{"compound": "IInPTa", "system": "atomically thin sheet", "method": "DFT-PBE", "remark": "doubtful", "work function [eV]": 3.3}
{"compound": "CrMo2N3", "space_group": "R-3, rhombohedral", "method": "DFT-r2SCAN", "remark": "doubtful", "density of states within about 0.4 eV of the Fermi level [states/eV per atom]": 0.372, "spin polarisation near the Fermi level [%]": 10.66, "largest spin moment on one atom [μB]": 2.154}
{"compound": "ordered Sn0.5Si0.5O2", "space_group": "P-421m, tetragonal", "method": "DFT-PBE", "volume [Å³/atom]": 10}
{"compound": "I6K2Re", "space_group": "Fm-3m, cubic", "method": "DFT-r2SCAN", "remark": "not the ground state", "volume [Å³/atom]": 41, "measured": "I6K2Re (Pc): volume 38.75 Å³/atom (295 K, diffraction)"}
{"compound": "Zr2N2O", "space_group": "I4/mmm", "method": "DFT-PBE", "calculated smallest direct gap [eV]": 1.946}
{"compound": "orthorhombic MnNiSi", "method": "DFT-PBE", "largest spin moment on one atom [μB]": 2.720}
{"compound": "CrFO", "system": "atomically thin sheet", "method": "DFT-PBEsol", "remark": "without LO-TO splitting", "top optical phonon [cm-1]": 619}
{"compound": "antiperovskite InLa3N", "method": "DFT-r2SCAN", "density of states within about 0.2 eV of the Fermi level [states/eV per atom]": 0.439}
{"compound": "In2MnSnTe4", "space_group": "I-42m, tetragonal", "system": "under biaxial strain of -0.8% in the (001) plane", "method": "DFT-PBEsol", "largest spin moment on one atom [μB]": 4.041, "energy relative to the unstrained cell [meV/atom]": 0.482, "mean in-plane stress, positive in tension [GPa]": -0.256}
{"compound": "AsBi", "space_group": "R3m, rhombohedral", "system": "lattice fixed to that of SbAs", "method": "DFT-r2SCAN", "mean distance to the nearest neighbour [Å]": 2.781, "mean distance from the Bi site to its 3 nearest neighbours [Å]": 2.781}
{"compound": "ordered In0.5Ga0.25Al0.25O", "space_group": "P-31m, trigonal", "method": "DFT-PBE", "lattice constant a [Å]": 5.174, "lattice constant c [Å]": 13.15, "density [g/cm³]": 6.381, "mean distance to the nearest neighbour [Å]": 2.047, "shortest distance from In to its first shell of neighbours [Å]": 2.291, "longest distance from In to its first shell of neighbours [Å]": 2.294}
{"compound": "HfTi2SiO8", "space_group": "Pmm2", "system": "on the lattice of HfTi2GeO8", "method": "DFT-PBEsol", "mean distance to the nearest neighbour [Å]": 1.902, "mean distance from the Si site to its 6 nearest neighbours [Å]": 1.861}
{"compound": "CaInP2Rb", "space_group": "P-4m2, tetragonal", "system": "+2.4% biaxial strain in (001), no Poisson relaxation", "method": "DFT-PBE", "energy relative to the unstrained cell [meV/atom]": 7.641, "mean in-plane stress, positive in tension [GPa]": 1.367}
{"compound": "CoMnO6Sn2", "space_group": "R3, rhombohedral", "system": "under biaxial strain of +1.5% in the (0001) plane", "method": "rigid-ion Morse (force field)", "remark": "not the ground state", "volume [Å³/atom]": 12}
{"compound": "wurtzite HgTe", "system": "relaxed from Cmc2_1", "method": "optB88-vdW", "elastic Debye temperature [K]": 116.0, "measured": "HgTe (cubic, F-43m): Debye temperature 143 K"}
{"compound": "NiAs", "space_group": "F-43m", "method": "DFT-PBE", "volume [Å³/atom]": 19, "measured": "NiAs (P63/mmc): volume 14.07 Å³/atom (diffraction)"}